When α-MoTe2 (+2.25% uniaxial strain along [1-100], other dimensions held) is calculated with rev-vdW-DF2, the theoretical lowest direct band-gap energy E_dir is 0.923 eV. In the lab, unstrained MoTe2 (P63/mmc) shows a smallest direct gap of 1.03 eV (room-temperature photoluminescence).

We ran r2SCAN on Mg2HgZnTe4 in Pmm2 (+1.6% biaxial strain in the (100) plane) and found that its theoretical lowest direct band-gap energy E_dir is 1.236 eV.

When AgAu2TeSe3I in Cm (+3% uniaxial strain along [001], other dimensions held) is calculated with RS-DDH, the theoretical lowest direct band-gap energy E_dir is 1.364 eV.

We ran GLLB-SC on CO2-I (at 6 GPa) and found that its theoretical lowest direct band-gap energy E_dir is 11.30 eV.